First-principles data

- Ga4Al3Sb7 (space group Cm), neutral Al vacancy (site 3 of 3), 42-atom cell: PBEsol theoretical highest occupied to lowest unoccupied eigenvalue gap 0.000 eV
- hexagonal Laves phase TiFe2, (10-10) surface plane, 11.9 Å thick: EAM (force field) surface energy σ 1.94 J/m^2
- cotunnite (PbCl2) (space group Pnma), Sb substituting for Pb, 12.5% Sb: r2SCAN theoretical largest Eg near the Fermi energy 2.039 eV, theoretical highest occupied to lowest unoccupied eigenvalue gap 1.244 eV [experiment: PbCl2 (Pnma): band gap = 4.86 eV (probably a direct gap, at an unstated temperature, from optical spectra, on microcrystals embedded in NaCl)]
- β-Si3N4, substitutional In on the Si site (In_{Si}), In doping level: 8.33%: MS2 total spin magnetic moment of the cell 0.960 μ_B, highest spin magnetic moment among all atomic sites 0.227 μ_B
- GeBi2Te4 (space group R-3m), two-dimensional crystal, 1 layer thick: LDA valence band maximum below the vacuum level 5.27 eV
- Hf-Ti compound HfTi2 (space group C2/m): r2SCAN (remark: doubtful: it includes the strain energy of another functional's geometry) ΔEf 0.03 eV per atom
- Ta2NbSi6 (space group C222), neutral Ta-on-Si antisite (next to 3 Nb, 9 Si and 2 Ta), 36-atom cell, from the pure elements: WC (remark: doubtful: it includes the strain energy of another functional's geometry) defect formation energy 2.27 eV
- Sn2Si4C5Ge (space group P3m1), neutral H at an interstitial site (H_{i}), 36-atom supercell, elemental reference states: LDA (remark: doubtful: it includes the strain energy of another functional's geometry) defect formation energy 0.26 eV
- PdPtGeSi (space group Pm): r2SCAN density of states within about 0.4 eV of the Fermi energy 0.267 states/eV per atom
- WGeSi (space group I4mm), substitutional Nb on the W site (Nb_{W}), 1 in every 9 substituted: PBEsol density of states within about 0.4 eV of the Fermi energy 0.227 states/eV per atom
- Ba2ZrHfO6 (space group P4/mmm), neutral Ba interstitial, 30-atom cell: PBEsol greatest distance moved by any host atom 0.616 angstrom
- Mg2SnSiO6 (space group Cc): PBEsol (remark: doubtful) hole effective mass mh* harmonically averaged over directions 3.402 m_e
- 4H-SnS2 (space group P63mc), sheet, 1 layer: LDA E_vac − E_CBM 5.54 eV [experiment: SnS2 (P-3m1): electron affinity = 4.16 eV (single crystal, 300 K, slight surface contamination, possible band bending, XPS and IPES)]
- Ti-Nb-Ru-Al compound TiNbRu4Al2 (space group R-3m), neutral B at an interstitial site (B_{i}), 32-atom supercell, elemental reference states: MACE-MPA-0 (machine-learned potential) defect formation energy 1.81 eV
- L12 Fe3Pd, neutral vacant Pd site (Va_{Pd}), 32-atom cell, Pd-rich growth conditions: PET-OMat-S (machine-learned potential) defect formation energy 2.01 eV
- ZrSi2-type HfGe2, (001) surface plane, 9.4 Å thick: r²SCAN+rVV10 density of states within about 0.2 eV of the Fermi energy 0.317 states/eV per atom